Simulation summary

| formula | symmetry | case | functional | remark | result | lab value |
|---|---|---|---|---|---|---|
| EuCo2Al9 | P6/mmm | under 10 GPa | PBE | - | lattice constant a 7.654 Å; lattice constant c 3.734 Å; density 4.494 g/cm³; mean distance to the nearest neighbour 2.442 Å; shortest distance from Co to its first shell of neighbours 2.209 Å; longest distance from Co to its first shell of neighbours 2.486 Å | EuCo2Al9 (P6/mmm) at ambient pressure: a = 7.865, c = 3.898 Å (293 K, diffraction) |
| MnRhSi | Pnma | - | PBE | - | density of states within about 0.4 eV of the Fermi level 0.512 states/eV per atom; spin polarisation near the Fermi level -27.15 %; largest spin moment on one atom 3.691 μB | - |
| face-centered cubic rhodium metal | - | - | PBE | - | bulk modulus 258 GPa | bulk modulus = 269 GPa |
| Ba2SnTiO6 | Fm-3m | under uniaxial strain of -3% in the [110] direction | PBEsol | - | energy relative to the unstrained cell 10.57 meV/atom; uniaxial stress, positive in tension -8.364 GPa | - |
| Ge2Sc2Te5 | P-3m1 | - | HSEsol | - | theoretical band gap 1.0 eV | - |
| NaSr2SiI | P4mm | +2% uniaxial strain along [001] | PBEsol+D3(BJ) | - | energy relative to the unstrained cell 1.414 meV/atom; uniaxial stress, positive in tension 0.580 GPa | - |
| Sn5Ge11 | Pmm2 | biaxial ε∥ = +0.75%, (010) plane | MACE-MPA-0 (machine-learned potential) | - | volume 27 Å³/atom | - |
| tetranickel nitride | Pm-3m | - | PBE | - | lattice constant a 3.730 Å; density 7.960 g/cm³; mean distance to the nearest neighbour 2.020 Å | a = 3.72 Å (cubic, Fe4N type) |
| SnPbZrNbO6 | Imm2 | +3% strain along [100], no Poisson relaxation | r²SCAN | - | mean distance to the nearest neighbour 2.088 Å; shortest distance from Sn to its first shell of neighbours 2.388 Å; longest distance from Sn to its first shell of neighbours 2.388 Å | - |
| triniobium tin | P6_3/mmc | - | PW91 | - | theoretical band gap 0.0 eV | Nb3Sn (A15, Pm-3n): band gap = 0 eV (a metal, no gap) |
| BaInP | I4_1md | under 1.5 GPa | PBE0 | doubtful: the step to a band edge, which was taken from another method's bands, may not hold here | theoretical smallest direct gap 0.805 eV | - |
| Cr2WMoN4 | Cm | - | PET-OMat-S (machine-learned potential) | - | bulk modulus 311 GPa | - |
| Hg4SeTe3 | P-43m | under uniaxial strain of -1.2% in the [111] direction | PBE | - | energy relative to the unstrained cell 0.652 meV/atom; uniaxial stress, positive in tension -0.511 GPa | - |
| NiAs-type magnesium telluride | - | biaxial ε∥ = +1%, (10-10) plane | PBEsol | without LO-TO splitting | top optical phonon 301 cm-1 | - |
| rocksalt europium(II) sulfide | - | under uniaxial strain of -0.8% in the [111] direction | PBE | - | volume 25 Å³/atom | unstrained EuS (Fm-3m): volume = 26.58 Å³/atom (diffraction) |
| molybdenum diselenide | - | ultrathin sheet, uniaxial strain of +2% in the sheet plane, transverse to the shortest primitive vector | PET-OMAD-S (machine-learned potential) | - | energy relative to the unstrained cell 3.935 meV/atom; uniaxial stress, positive in tension 2.003 N/m | - |
| NaSbSSe | R3m | - | PBE | - | lattice constant a 4.065 Å; lattice constant c 20.83 Å; density 4.274 g/cm³; mean distance to the nearest neighbour 2.856 Å | - |
| Mg3Zn4O7 | Cm | Cm ordering, 43% unlike pairs | PBEsol | - | volume 12 Å³/atom | - |
| zincblende zinc(II) oxide | - | - | revPBE | - | shear modulus (Hill average) 41.37 GPa; Young's modulus (Hill average) 111.9 GPa; elastic constant C44 63.86 GPa | ZnO (P63mc): Young's modulus = 123.5 GPa (ceramic, pore-free); ZnO (wurtzite, P63mc): shear modulus = 43 GPa (Voigt average from measured single-crystal stiffnesses) |
| hexagonal Ge2Sb2Te5 | P-3m1 | - | rev-vdW-DF2 | - | lattice constant a 4.276 Å; lattice constant c 17.13 Å; density 6.285 g/cm³; mean distance to the nearest neighbour 3.002 Å; shortest distance from Sb to its first shell of neighbours 3.014 Å; longest distance from Sb to its first shell of neighbours 3.193 Å | a = 4.225, c = 17.239 Å (hexagonal), density = 6.441 g/cm³ (trigonal, X-ray density) |
| rutile TiO2 | P42/mnm | -1.5% biaxial strain in the (001) plane | GFN1-xTB (tight binding) | - | volume 9 Å³/atom | unstrained TiO2 (P42/mnm): volume = 10.41 Å³/atom (diffraction) |
| Mg2Zn2STe3 | Pm | biaxial ε∥ = -0.8%, (001) plane | PBE+D3(BJ) | - | hole mass (harmonic mean over directions) 0.298 m_e | - |
| LiCo6B4 | P-6m2 | - | WC | - | theoretical band gap 0.0 eV | - |
| SiCO4 | Cmmm | under 2 GPa | HSE06@PBE | - | theoretical band gap 4.3 eV | - |